Simulation summary

LaLuAg2O2 (space group Imma) by DFT-r2SCAN → average volume per atom 19.5 A^3/atom
Hg3SSe2 (space group P3m1), at 8 GPa by r2SCAN+D4 → average volume per atom 25.0 A^3/atom
dicalcium germanate (space group Fddd, No. 70) by rigid-ion Morse (force field) → average volume per atom 14.3 A^3/atom; vs experimental value: Ca2GeO4 (Pnma): volume 14.46 Å³/atom (295 K, diffraction)
titanium trisulphide (space group Cmcm, No. 63) by r2SCAN+rVV10 → average volume per atom 18.9 A^3/atom; vs experimental value: TiS3 (P21/m): volume 18.12 Å³/atom (293 K, diffraction)
Sc₃Pt₂Mg (space group P4/mmm, No. 123) by DFT-HSE06 → average volume per atom 19.3 A^3/atom
Be₂SSe (space group P4̄m2, No. 115), -1.6% uniaxial strain parallel to [110] by CHGNet 0.3.0 (machine-learned potential) → average volume per atom 15.9 A^3/atom
Nb3VCN2 (space group Immm) by r2SCAN+rVV10 → average volume per atom 11.5 A^3/atom
Hg₃SSeTe (space group Imm2, No. 44) by DFT (LDA) → average volume per atom 28.7 A^3/atom
BeOsSn (space group I4mm, No. 107) by MACE-MPA-0 (machine-learned potential) → average volume per atom 14.3 A^3/atom
NiCN2 (space group P-6m2), at 16 GPa by DFT-r2SCAN → average volume per atom 8.9 A^3/atom; vs experimental value: NiCN2 (P63/mmc) at ambient pressure: volume 9.98 Å³/atom (293 K, diffraction)
rubidium hexafluoroplatinate(IV) (space group Fm3̄m, No. 225) by PET-MAD-S 1.6 (machine-learned potential) → average volume per atom 17.4 A^3/atom
NaInS₂ (space group R3m, No. 160) by DFT-PBEsol → average volume per atom 21.1 A^3/atom; vs experimental value: NaInS2 (R-3m): volume 20.76 Å³/atom (diffraction)
PtS₂Cl₂ (space group C2/m, No. 12), +2.4% uniaxial strain parallel to [010] by rVV10 → average volume per atom 21.5 A^3/atom
ZrPtGe (space group F4̄3m, No. 216), at a pressure of 4.5 GPa by DFT-HSE06 → average volume per atom 18.9 A^3/atom; vs experimental value: ZrPtGe (Pnma) at ambient pressure: volume 16.91 Å³/atom (295 K, diffraction)
Nb₂PdSi₂ (space group Immm, No. 71), +0.75% uniaxial strain parallel to [100] by DFT-PBEsol → average volume per atom 15.0 A^3/atom
Pb₅S₄Te (space group C2/m, No. 12) by DFT-r2SCAN → average volume per atom 28.2 A^3/atom
orthorhombic ruthenium diboride by MACE-MPA-0 (machine-learned potential) → average volume per atom 8.9 A^3/atom; vs experimental value: volume 8.97 Å³/atom (diffraction)
RuCo₂Al₃ (space group P4/mmm, No. 123) by DFT (LDA) → average volume per atom 11.7 A^3/atom
Rb₃KH₄ (space group Pm3̄m, No. 221) by rev-vdW-DF2 → average volume per atom 24.3 A^3/atom
TiPdNiIn (space group F4̄3m, No. 216) by DFT-r2SCAN → average volume per atom 15.3 A^3/atom
Zr₂PdSb₃ (space group P4̄m2, No. 115), ε_biax = +3% in the (001) plane by PET-OMat-S (machine-learned potential) → average volume per atom 23.4 A^3/atom
AlIn₃Te₄ (space group Pm3̄m, No. 221) by DFT-HSE06 → average volume per atom 28.8 A^3/atom
GaAlN₂ (space group R3m, No. 160) by DFT-PBEsol → average volume per atom 10.9 A^3/atom
In₄N₂PAs (space group Pmm2, No. 25) by DFT-PBEsol → average volume per atom 20.5 A^3/atom
CV2 (space group P-3m1) by AM05 → average volume per atom 10.6 A^3/atom; vs experimental value: CV2 (Pbcn): volume 10.99 Å³/atom (diffraction)
indium(II) sulfide (space group Pnnm, No. 58) by DFT-r2SCAN → average volume per atom 24.8 A^3/atom; vs experimental value: volume 23.29 Å³/atom (diffraction)
LaScSe2 (space group R3m) by HISS → average volume per atom 24.2 A^3/atom
FrRb₂Ag₃Bi₂ (space group R3̄m, No. 166) by DFT-PBEsol → average volume per atom 34.7 A^3/atom
HfTiMoPt (space group P4mm) by TM → average volume per atom 16.6 A^3/atom
KIn₂Cu₃P₂ (space group R3̄m, No. 166) by r2SCAN+rVV10 → average volume per atom 19.6 A^3/atom
Mg3Zn4O7 (space group R3m) by DFT-r2SCAN → average volume per atom 11.8 A^3/atom
Al₃P₂As (space group Pmn2₁, No. 31) by PET-OMAD-S (machine-learned potential) → average volume per atom 21.2 A^3/atom